Simulation summary

PW91 run on C40 CrSi2 (P6222) finished: modulus of rigidity (Hill average) = 152.8 GPa, Hill-averaged Young's modulus = 363.4 GPa, second-order elastic constant C11 = 393.3 GPa, second-order elastic constant C12 = 68.37 GPa, second-order elastic constant C13 = 107.6 GPa [expt.: shear modulus 147 GPa, Young's modulus 354.6 GPa (single crystal), C11 372.2 GPa (single crystal), C12 45.3 GPa (single crystal), C13 82.6 GPa (single crystal)]
r2SCAN run on SrZrNi₂Ga₂ (#44), under an applied pressure of 0.5 GPa finished: mean atomic volume = 19 Å3/atom
HSE06 run on CdI2-type MgI2 (P-3m1), -1% biaxial strain in the (0001) plane finished: calculated bandgap energy = 4.5 eV
r2SCAN run on EuMg₂Sb₂ (#164) finished: total magnetic moment per atom = 1.4 Bohr magnetons per atom [expt.: saturation moment per atom 1.4 μB (trigonal CaAl2Si2-type, single crystal, in a saturating field, 1.8 K, isothermal magnetization up to 5.5 T)]
PET-MAD-S 1.6 (machine-learned potential) run on InAl₃N₄ (#8) finished: mean atomic volume = 12 Å3/atom
PBEsol run on B1 ScN, biaxial ε∥ = +1%, (001) plane finished: mean atomic volume = 11 Å3/atom [expt.: unstrained ScN (Fm-3m): volume 10.94 Å³/atom (diffraction)]
PBEsol run on Na2CuCl3 (P-3m1), at 3 GPa finished: relative volume variation = -6.463 %
r2SCAN run on Ti2VWSi8 (C222), -2% biaxial strain in the (001) plane finished: density of electronic states g(E) within roughly 0.4 eV on either side of the Fermi level = 0.323 states/eV per atom, average in-plane normal stress (+ tensile, − compressive) = -9.505 GPa
PET-OMat-S (machine-learned potential) run on YGa₃ (#221) finished: mean atomic volume = 20 Å3/atom
LDA run on zinc-blende GaP (#216), biaxial ε∥ = +2%, (110) plane finished: electron band mass = 0.18 m₀ [expt.: unstrained GaP (zincblende, F-43m): electron mass 0.35 m_e (X minimum)]
SevenNet-l3i5 (machine-learned potential) run on SnSi5C4Ge2 (Cm), +2.25% biaxial strain in the (010) plane, other dimensions held finished: strain energy = 12.40 meV per atom, average in-plane normal stress (+ tensile, − compressive) = 5.874 GPa
LDA run on 3R-MoS2 (R3m), +2.4% uniaxial strain along [11-20], other dimensions held (remark: doubtful) finished: electron band mass = 0.66 m₀ [expt.: MoS2 (P63/mmc): electron mass 0.85 m_e (approximate, electron-doped surface layer, density of order 1e13 cm-2, ARPES)]